Within r2SCAN meta-GGA, Ca4AgAu3 (Pmm2) is found to have a volume of 26 Å³/atom.
TaRh5In4 (#123) was studied in r2SCAN meta-GGA, where its volume equals 16 Å³/atom.
Within r2SCAN meta-GGA, Ba2AlSn2F11 (#145) is found to have a volume of 17 Å³/atom.
Ca2Cu3AgGa4 (#115) was studied in r2SCAN meta-GGA, where its volume equals 18 Å³/atom.
CuGaCrO4 (#20) was studied in r2SCAN+U, where its volume equals 10 Å³/atom.
Within r2SCAN meta-GGA, La5Ag4 (#12) is found to have a volume of 30 Å³/atom.
Within r2SCAN+rVV10, Y8AsP3Te3 (R-3m) is found to have a volume of 27 Å³/atom.
Pd4AuBi2 (C2/m) was studied in r2SCAN meta-GGA, where its volume equals 19 Å³/atom.
Y5C2I9 (P21/c) was studied in r2SCAN+rVV10, where its volume equals 34 Å³/atom. Experiment gives it a volume of 33.67 Å³/atom (diffraction).
Within r2SCAN+U, LiAcNpO5 (C2/c) is found to have a volume of 15 Å³/atom.
Ti2PdPt (#123) was studied in r2SCAN meta-GGA, where its volume equals 15 Å³/atom.
SiO2 (Imma) was studied in r2SCAN meta-GGA, where its volume equals 19 Å³/atom. As measured, SiO2 (P3221) has a volume of 12.55 Å³/atom (diffraction).